Simulation summary

Zr2S2SeTe, neutral S vacancy (site 1 of 2) in a sheet, 36-atom cell, from the pure elements
functional: r²SCAN
remark: doubtful: it includes the strain energy of another functional's geometry
formation energy: 3.8 eV

TaTiSi₄(110) (C2/m, no. 12), 10.2 Å thick film
functional: r²SCAN
remark: doubtful: it includes the strain energy of another functional's geometry
surface energy: 1.8 J/m2

Ba (Fm-3m), (111) surface, 10.7 Å film
functional: r²SCAN
surface energy: 0.3 J/m2

Co₃Mn (P4/mmm, no. 123)
functional: PET-OMat-S (machine-learned potential)
remark: without LO-TO splitting
highest zone-center phonon: 260 cm-1

BiSbSTe₂ (R3m, no. 160), isolated sheet, 2-layer slab
functional: MS2
computed smallest direct gap: 0.523 eV

InAl₂B₃Sb₆ (Cm, no. 8)
functional: GGA-PBEsol
density of states within about 0.4 eV of the Fermi level: 0.143 states/eV per atom

CuAl, film with its surfaces parallel to the (101̄0) planes, ~7 Å slab cut parallel to {211} of the cubic parent structure, with Ag occupying the outermost Cu sites
functional: revPBE
density of states within about 0.2 eV of the Fermi level: 0.302 states/eV per atom

PtPdGe2 (Pmn21), (100) surface, 3.6 Å film
functional: GGA-PBE
remark: doubtful: it includes the strain energy of another functional's geometry
surface energy: 0.8 J/m2

LaSi₂TaO₈ (I4̄m2, no. 119)
functional: GGA-PBEsol
lattice constant a: 6.882 Å
lattice constant c: 5.998 Å
density: 5.892 g/cm³
mean distance to the nearest neighbour: 1.751 Å
shortest distance between two atoms: 1.642 Å

InGa3Te2S2 (P3m1), I substituting for Te (site 2 of 2), 1 in 8
functional: MACE-MPA-0 (machine-learned potential)
remark: doubtful: it includes the strain energy of another functional's geometry
substitution energy: 0.2 eV

MoWO₆ (Pmc2₁, no. 26), isolated sheet, 2-layer slab
functional: r2SCAN+rVV10
electron effective mass: 0.51 m_e

Si5C3 (Cm), (010) surface, 6.4 Å film
functional: r²SCAN
ionization potential: 4.9 eV

Al₈P₄Sb₃As (R3m, no. 160)
functional: SevenNet-l3i5 (machine-learned potential)
shear modulus (Hill average): 29.48 GPa
Young's modulus (Hill average): 76.02 GPa
elastic constant C11: 102.5 GPa
elastic constant C12: 39.27 GPa
elastic constant C13: 37.59 GPa
elastic constant C33: 106.9 GPa

scandium tantalate (ScTaO₄) (C2/c, no. 15), (010) surface plane, 5.4 Å thick film
functional: GGA-PBE
surface energy: 1.0 J/m2

dicalcium nitride (Ca₂N) (R3̄m, no. 166)
functional: r²SCAN
lattice constant a: 3.602 Å
lattice constant c: 19.30 Å
density: 2.164 g/cm³
mean distance to the nearest neighbour: 2.426 Å
shortest distance between two atoms: 2.426 Å
measured: a = 3.627, c = 18.972 Å (298 K, diffraction)

Ge₅SnN₈ (Pm, no. 6), neutral Sn-on-Ge antisite defect (SnGe) (site 2 of 5), 28-atom supercell, elemental reference states
functional: GGA-PBE
formation energy: 1.4 eV